Task: estimate the GFN1-xTB (tight binding) result for Mo3NbSe8 (Pmm2).
Answer: lowest optical phonon at the zone centre (negative if imaginary) 11.99 cm⁻¹

Task: estimate the DFT (PBEsol) result for ordered Ge₀.₂₅Si₀.₇₅ (#10) (-2.4% biaxial strain in (100), no Poisson relaxation) (remark: without LO-TO splitting).
Answer: highest zone-center phonon 516 cm⁻¹
In the lab, Ge0.25Si0.75 (diamond-type random alloy, Fd-3m) shows a highest zone-centre phonon of 502 cm⁻¹ (film, 300 K, Raman scattering).

Q: What does PET-OMAD-S (machine-learned potential) give for Mg₂GeSiN₄ (#4)?
A: The bulk modulus is 162 GPa.

Task: estimate the DFT (PBEsol) result for ordered MoSi₀.₅Ge₁.₅ (#6) (+3% biaxial strain in (001), no Poisson relaxation).
Answer: density of states within about 0.4 eV of the Fermi level 0.146 states/eV per atom, energy relative to the unstrained cell 32.60 meV/atom and mean in-plane stress, positive in tension 10.91 GPa

Task: estimate the PBE+D3(BJ) result for HgSO₄ (#216).
Answer: volume 25.9 Å³ per atom
Experiment gives HgSO4 (Pmn21) a volume of 12.65 Å³/atom (diffraction).

Task: estimate the DFT (PBEsol) result for SbTe4 (P4/mcc).
Answer: calculated band gap 0.00 eV

Task: estimate the PBE0@PBE result for Sn₃MgO₄ (#99).
Answer: calculated smallest direct gap 3.122 eV

Task: estimate the r2SCAN meta-GGA result for θ-Ni₂Si (#194).
Answer: lattice constant a 3.872 Å, lattice constant c 4.923 Å, density 7.559 g/cm³ and mean distance to the nearest neighbour 2.311 Å
Measurements on it find a = 3.805, c = 4.89 Å (θ (Ni2In type)) and a density of 7.91 g/cm³ (θ, hexagonal, high-temperature).

Q: What does DFT (PBE) give for CdZn₅O₆ (#156) (remark: doubtful: the gap is so narrow that the bands may be inverted)?
A: The electron effective mass is 0.08 electron masses.

Task: estimate the r2SCAN meta-GGA result for GeS (#194).
Answer: density of states within about 0.2 eV of the Fermi level 0.117 states/eV per atom and energy relative to the rocksalt structure 103.6 meV/atom

Task: estimate the DFT (PBE) result for Sn₃GeSi₂N₈ (#6) ((100) in-plane biaxial strain of +1%).
Answer: volume 14.2 Å³ per atom

Task: estimate the PET-OMAD-S (machine-learned potential) result for Y₃TlZnP₄ (#215) ((001) in-plane biaxial strain of -1.6%).
Answer: energy relative to the unstrained cell 2.878 meV/atom and mean in-plane stress, positive in tension -0.996 GPa

Q: What does DFT (PBE) give for MgTeO (R3)?
A: The electron effective mass is 0.50 electron masses.

Q: What does r2SCAN meta-GGA give for rock-salt NaBr (Fm-3m)?
A: The volume is 26.4 Å³ per atom.
When NaBr (Fm-3m) is measured, the volume is 26.64 Å³/atom (diffraction).

Task: estimate the MACE-MPA-0+D3(BJ) (machine-learned potential) result for Al4TeSe2S (P3m1) (on the lattice of Ga4TeSe2S).
Answer: elastic constant C44 10.27 GPa and Poisson's ratio (Hill average) 0.279

Task: estimate the DFT (PBEsol) result for ordered GaP₀.₅Sb₀.₅ (#216).
Answer: volume 24.2 Å³ per atom